DFT results

BaTi3Nb4O17 [Cmcm, orthorhombic]; r²SCANh; ΔEf -3.14 eV/atom
K2PdS2 [Immm, orthorhombic]; HSE06; net magnetization 0.00 Bohr magnetons per atom
chalcopyrite CuAlS2 [I-42d], (102) surface; r2SCAN; surface energy γ 0.71 J/m²
MgGa2SnN4 [I-42m, tetragonal]; TASK; TASK-calculated energy separation between the lowest direct gap and the fundamental gap 0.00 eV
AgAlGeO4 [R3c]; r2SCAN; mass density 3.34 g/cc; energy above the convex hull of competing phases 97 meV per atom; energy of cohesion 5.03 eV/atom
(120)-oriented Tl2Cu2SnTe4 surface [Fmm2, orthorhombic]; r²SCAN+rVV10; surface energy γ 0.39 J/m²
cubic caesium silver bismuth chloride; QSGW with the vertex; fundamental gap from vertex-corrected quasiparticle self-consistent GW 3.86 eV; vertex-corrected QSGW direct band gap 4.97 eV; vs experimental value: band gap 2.77 eV (cubic double perovskite, powder, optical absorption)
α-stannous oxide [P4/nmm, tetragonal]; r²SCAN0; atomic volume 17.7 Å³/atom; vs experimental value: volume 18.13 Å³/atom (296 K, diffraction)
Sc2SnC [P6_3/mmc, hexagonal]; r2SCAN; r²SCAN fraction of the positive part of CTE(300 K) compensated by modes with γi < 0 0.00 %; direction-averaged CLTE at 300 K (full QHA with r2SCAN) 10.8 ×10⁻⁶ K⁻¹
K2MoO4 [C2/m]; the Bethe-Salpeter equation for an X-ray absorption spectrum (on r²SCAN's bands) (remark: at one of O's 3 sites); O K-edge XANES first-peak cross section (BSE) 2.97 Mb
(100)-oriented Li2EuGeSe4 surface [I-42m, tetragonal]; r2SCAN; surface energy γ 0.40 J/m²
Al2SbAs [I-42d, tetragonal]; r²SCAN's bands fitted to HSE06's (with spin-orbit coupling); HSE06 band gap of the underlying bands, including spin–orbit coupling 1.68 eV
(112)-oriented Magnéli phase tetravanadium heptoxide surface; r2SCAN; surface energy γ 1.11 J/m²
LiBaGe2 [Pnma]; r2SCAN; mass density 4.68 g/cc; energy above the convex hull of competing phases -33 meV per atom; energy of cohesion 3.46 eV/atom; D(EF) 0.22 per eV per atom
B20 NiSi [P213]; r2SCAN; ΔEf -0.36 eV/atom; vs experimental value: NiSi (Pnma): formation enthalpy -21.41 kcal/mol (298 K)
orthorhombic perovskite magnesium metagermanate; r2SCAN; bulk modulus B0 216 GPa; vs experimental value: bulk modulus 229 GPa (perovskite)